Calculated properties

formula, symmetry, system, functional, remark, calculated VBM–CBM gap [eV], experiment
Cl2HNa, No. 58, -, GW (G0W0 from PBEsol), -, 8.29, -
Ta2V3W, No. 166, -1% biaxial strain parallel to (11-20), PBEsol, -, 0.00, -
Au3Cu3P2S8, No. 1, -, B1WC, -, 2.52, -
PtSn3Sr, No. 107, in the SrPtGe3 lattice, LAK, -, 0.00, -
AgPt, No. 166, under an applied pressure of 7.5 GPa, PBEsol, -, 0.00, -
Sn3Ge2, Cm, +1.2% shear strain between [100] and [010], PBEsol, -, 0.00, -
Ba2FLuO3, No. 129, -, HSE06, -, 4.90, -
MgPb3S4, No. 12, "+2% (001) biaxial strain, out-of-plane dimension fixed", HSE06, -, 1.50, -
B3In2N3P2, No. 119, -, r²SCAN, -, 0.00, -
I2SeSr2, No. 166, -, HSE06+D3, -, 3.90, -
Co4FeTi, No. 216, -, r2SCAN-L, doubtful, 0.00, -
Sc4N2Te3, Pnma, -1.5% uniaxial strain along [100], r2SCANh, -, 1.87, -
C4O2Se4, No. 14, in the C4O2S4 lattice, B3LYP, -, 3.76, -
C12H8AgN5Se3, No. 5, -, HSE06+D3(BJ), -, 1.27, -
MgSc2S4, R-3m, -, r2SCAN+D3(BJ), -, 2.04, "MgSc2S4 (Fd-3m): band gap = 3.0 eV (powder, 300 K, optical)"
Cu2Ge4La3, No. 12, uniaxial [100] strain of +1.2%, PBEsol, -, 0.00, -
In5Ga3S8, P3m1, -, LDA, -, 0.74, -
CO2, No. 167, -, r²SCAN, -, 7.36, -
BFe, No. 63, -, TPSS, -, 0.00, "BFe (Pnma): band gap = 0 eV (a metal, no gap)"
Ag12Al5Zn, P-62m, -, HSE06, -, 0.00, -
Ga2SeTe2, No. 160, in the Sb2SeTe2 lattice, HSE06, "doubtful: a control may not isolate what it is meant to, or may not be quite as described", 0.00, "unstrained Ga2SeTe2 (defect zincblende, vacancies without long-range order, F-43m): band gap = 1.27 eV (optical transmission and reflectance)"
IrNbSi, No. 62, -, HSE12s, -, 0.00, -
WTi3Se8, P-6m2, -, HSE06+D3(BJ), -, 0.00, -
KN3, No. 166, -, evGW0@r2SCAN, -, 7.42, -
Al3As6Ga4P, No. 160, -, HSE06, -, 1.88, -
Co4Ir3Rh, No. 99, under an applied pressure of 3 GPa, PBEsol, -, 0.00, -
LaO6Sr2W, No. 12, -0.5% biaxial strain parallel to (001), PBEsol, -, 0.00, -
Hf4MoN3, No. 194, -, r²SCAN, -, 0.00, -
C4H5N3O2, P1, "+3% uniaxial strain along [100], other dimensions held", r2SCAN+D3(BJ), -, 2.49, -
BaGeNa2SSe3, No. 8, -1% biaxial strain parallel to (001), LMBJ, -, 2.76, -
S2Se2V5, No. 12, +3.6% biaxial strain parallel to (001), HSE06, -, 0.00, -
La3Y2GaO9, P3m1, -, HSE06, -, 2.66, -